Ti₃MoSi₂C₆ in C2, neutral silicon vacancy defect (VSi), 36-atom cell | LDA (remark: doubtful: the average over energy may be far from the value at the Fermi level itself, and can even change the other way) | density of states within about 0.4 eV of the Fermi energy: 0.301 states/eV per atom
Al₃In in I4/mmm | LDA | density of states within about 0.4 eV of the Fermi energy: 0.407 states/eV per atom
InSe in R3m | PBE+D3(BJ) | conduction-band effective mass: 0.07 m₀ [measured: electron mass 0.124 m_e (layered, single crystal, in the basal plane, 4 K, oscillatory magnetoabsorption with nonparabolicity fit)]
Sc3AlGa2N6 in C2/m | PBEsol | K0: 189 GPa
CdHgS₂ in P3m1, phosphorus-on-sulfur substitution (PS) (next to 1 Cd and 3 Hg), 1 in 18 | PET-OMAD-S (machine-learned potential) | substitution energy: 1.29 eV
Cu₄Br₃Cl in P4̄3m | GFN1-xTB (tight binding) | K0: 53 GPa
Ti3CN2 in P-3m1, neutral C vacancy, 24-atom cell | LAK | density of states within about 0.4 eV of the Fermi energy: 0.376 states/eV per atom
TiZrS₃Se in P3m1, lutetium-on-zirconium substitution (LuZr), 1 in 4 | rev-vdW-DF2 (remark: doubtful) | substitution energy: 0.32 eV